Na2O in Fm-3m, +1.2% uniaxial strain along [111] | LDA | volume 13.2 Å³ per atom [observed: unstrained Na2O (Fm-3m): volume 14.25 Å³/atom (diffraction)]
Zn₂PdPt in Pmmm, orthorhombic, (001) plane strained biaxially by -2% | GGA-PBEsol | longest distance from Pt to its first shell of neighbours 2.905 Å | strain normal to the (001) plane 2.002 %
Pd₄PtCo₄Fe₃ in Pmm2, orthorhombic, (010) plane strained biaxially by -2.25% | WC | density of states within about 0.4 eV of the Fermi level 0.848 states/eV per atom | spin polarisation near the Fermi level -51.04 % | largest spin moment on one atom 2.977 μB
B1 indium antimonide, +0.5% uniaxial strain parallel to [111] | PET-MAD-S 1.6 (machine-learned potential) | energy relative to the unstrained cell 0.091 meV/atom | uniaxial stress, positive in tension 0.217 GPa
copper sulfate (CuSO₄) in F4̄3m, cubic | PBE+D3(BJ) | formation energy -0.91 eV per atom [observed: CuSO4 (chalcocyanite, Pnma): formation enthalpy -184.36 kcal/mol]
SrRuO3 in I4/mcm, +1.5% biaxial strain in the (110) plane | AM05 | density of states within about 0.2 eV of the Fermi level 0.580 states/eV per atom | spin polarisation near the Fermi level -15.28 % | largest spin moment on one atom 1.067 μB [observed: unstrained SrRuO3 (Pnma): ordered moment 1.4 μB (for Ru, neutron powder diffraction)]
CrLi₂F₆ in P4₂/mnm, tetragonal | PET-OMat-S (machine-learned potential) (remark: without LO-TO splitting) | highest zone-center phonon frequency 679 cm⁻¹
CuRh in Cmmm, orthorhombic, at p = 12 GPa | r²SCAN | volume 12.4 Å³ per atom